First-principles data

S_As in rhombohedral barium copper arsenide BaCu4As2 in R-3m (1 in 8) was studied in BEEF-vdW, where its density of states within about 0.4 eV of the Fermi level equals 0.262 states/eV per atom.
Within DFT-r2SCAN, U2SbN2 in I4/mmm is found to have a volume of 18.7 Å³ per atom. Measurements on it find a volume of 18.67 Å³/atom (diffraction).
V_Br⁰ (site 1 of 2) in tetragonal Rb2WClBr5 in I4mm (36-atom cell, from the pure elements) was studied in PET-MAD-S 1.6 (machine-learned potential), where its defect formation energy equals 2.60 eV.
A (100) film of Ni2AuZn (about 8 Å thick (on the ordered crystal's own axes), with Cu for the outermost Au) was studied in DFT-HSE06 (remark: doubtful: the cells may be in different spin or electronic states, so their differences needn't come from the stated change), where its density of states within about 0.2 eV of the Fermi level equals 0.277 states/eV per atom.
Within PBEsol+DMFT, cubic intermetallic TiCu3 in Pm-3m is found to have a largest lasting moment of a d shell in the paramagnet of 0.803 μB, a largest instantaneous moment of a d shell of 1.797 μB and a mass enhancement of the quasiparticles of 1.455.
Within PBEsol+D3(BJ), an isolated sheet of orthorhombic GaSeF in Pnnm (1 layer) is found to have an electron affinity of 4.50 eV.
monoclinic Mg2Zn2Te3Se in Pm was studied in DFT-PBEsol, where its volume equals 28.9 Å³ per atom.
Within BEEF-vdW, Mg_Ni in B2 nickel monoaluminide (1 in 16) is found to have a density of states within about 0.4 eV of the Fermi level of 0.421 states/eV per atom.
A sheet of LiO2Cl in P42/ncm (1 layer) was studied in DFT-r2SCAN, where its electron affinity equals 1.28 eV.
orthorhombic lithium bismuth oxide Li3BiO4 in Fmmm was studied in HLE16, where its median energy of the optical transitions equals 4.805 eV.
Within rVV10, an isolated sheet of monoclinic AlB7N4P4 in Cm (2 layers) (remark: doubtful: the k-mesh, or the interpolation on it, may be too coarse) is found to have a work function of 5.26 eV.
Within rev-vdW-DF2, orthorhombic copper metasilicate (CuSiO3) in Pmma (remark: not the ground state) is found to have a largest spin moment on one atom of 0.634 μB.
Within PBEsol+SOC, CaMnC2O6 in R-3 is found to have a largest spin moment on one atom of 4.490 μB and a largest orbital moment on one atom, in size of 0.000 μB.
Within DFT-HSE06, Nb_Hf in cubic intermetallic HfRhCuAl in F-43m (1 in 8) is found to have a density of states within about 0.4 eV of the Fermi level of 0.452 states/eV per atom.
The (110) facet of tetragonal intermetallic TaNbMoMn in P4mm (8.8 Å film) was studied in r2SCAN+rVV10, where its calculated band gap equals 0.00 eV.
Within GAM, V_C⁰ (3-fold site) in rhombohedral hafnium carbide Hf6C5 in R-3m (33-atom cell) is found to have a density of states within about 0.4 eV of the Fermi level of 0.457 states/eV per atom.